Simulation summary

crystal & symmetry & system & functional & result & experiment \\
\hline
ScZrSb & I4/mmm, tetragonal & NSP calculation & r2SCAN & density 6.19 g/cm³; cohesive energy 4.92 eV/atom; states at Fermi level 1.077 per eV per atom & - \\
CuHg$_{2}$BS$_{4}$ & I$\bar{4}$, tetragonal & - & r²SCAN+rVV10 & energy of formation -0.32 eV/atom & - \\
(010)-oriented gamma-yttrium pyrosilicate surface & - & - & r2SCAN & surface energy 1.18 J/m2 & - \\
Ba2Ta5O9 & P4/mmm & (100) surface & r2SCAN & surface energy 1.43 J/m2 & - \\
CaF2 & Pnma & start: r²SCAN & G₀W₀@r²SCAN & least direct gap by G0W0 from r2SCAN 12.19 eV; excess of the least direct gap over the band gap by G0W0 from r2SCAN 0.00 eV & CaF2 (Fm-3m): smallest direct gap = 12.1 eV (far-UV reflectance) \\
Zn$_{15}$PdO$_{16}$ & P1, triclinic & - & HSE06 & theoretical band gap 1.92 eV & - \\
Bi$_{2}$Te$_{3}$ (bismuth(III) telluride) & R$\bar{3}$m, rhombohedral & start: HSE06 & G₀W₀@HSE06 & least direct gap by G0W0 from HSE06 0.69 eV; excess of the least direct gap over the band gap by G0W0 from HSE06 0.00 eV & smallest direct gap = 0.18 eV \\
PdGa6 & Cmcm & - & r2SCAN & net moment 0.00 μB/atom & - \\